DFT results

Sc2ZrTiCo4 (P4/mmm) by DFT-PBEsol -> bulk modulus B0 141 GPa
Ag₈Nb (I4/mmm, #139) by DFT (r2SCAN) -> frequency of the lowest Γ-point optical mode (negative values denote imaginary frequencies) 64.10 cm^-1
NiCoRuSi₆ (Imm2, #44), pressure: 3 GPa by DFT (r2SCAN) -> cell volume per atom 13.2 A^3/atom
Cd₄Se₃Te (Cm, #8), (100)-plane biaxial strain: +2.4% by vdW-DF-cx -> cell volume per atom 30.4 A^3/atom
Ga4AlAsN6 (R3) by DFT (r2SCAN) -> CBM effective mass 0.31 m_0
ZnAl2Se2S2 (P-4) by DFT (r2SCAN) -> cell volume per atom 22.4 A^3/atom
Zn₃Ni₇ (C2/m, #12), antiferromagnetic order between adjacent (010) planes by DFT (r2SCAN) (remark: doubtful: a label or description may not fit the structure that was computed) -> density of states within about 0.4 eV of the Fermi energy 0.861 states/eV per atom, maximum site-projected spin moment 0.433 Bohr magnetons, total energy relative to the FM-initialised calculation 9.51 meV per Ni atom
Ti₂CaSrN₄ (P4mm, #99) by DFT (r2SCAN) -> hole effective mass mh* harmonically averaged over directions 0.447 m_0
In₄Na₄As₃P (P1, #1) by DFT (r2SCAN) -> heat of formation -0.48 eV atom⁻¹
CoTaTe₂ (P2₁/c, #14) by r2SCAN+D3(BJ) -> cell volume per atom 22.3 A^3/atom; vs expt.: volume = 22.21 Å³/atom (298 K, diffraction)
AgPt₄Sr₂Sb₃ (P4̄m2, #115), -4.5% axial strain in the [001] direction by DFT-PBEsol -> density of states within about 0.2 eV of the Fermi energy 0.383 states/eV per atom, uniaxial stress (tension positive) -2.827 GPa
ZnCdLa₂P₂O₂ (P4̄m2, #115) by BEEF-vdW (remark: without LO-TO splitting) -> top zone-centre optical mode 418 cm^-1
InZr₄Hf (P4/mmm, #123) by PET-OMat-S (machine-learned potential) -> cell volume per atom 22.9 A^3/atom
Ga₂In₃N₅ (C2/m, #12) by PBEsol+D3(BJ) (remark: doubtful: it includes the strain energy of another functional's geometry) -> heat of formation -0.22 eV atom⁻¹
PtPd₆ (C2/m, #12) by DFT-PBEsol -> cell volume per atom 14.6 A^3/atom
Ag₄C₄N₄Te₃S (Pm, #6), (001)-plane biaxial strain: +4.5% by DFT-PBEsol -> calculated smallest direct gap 1.556 eV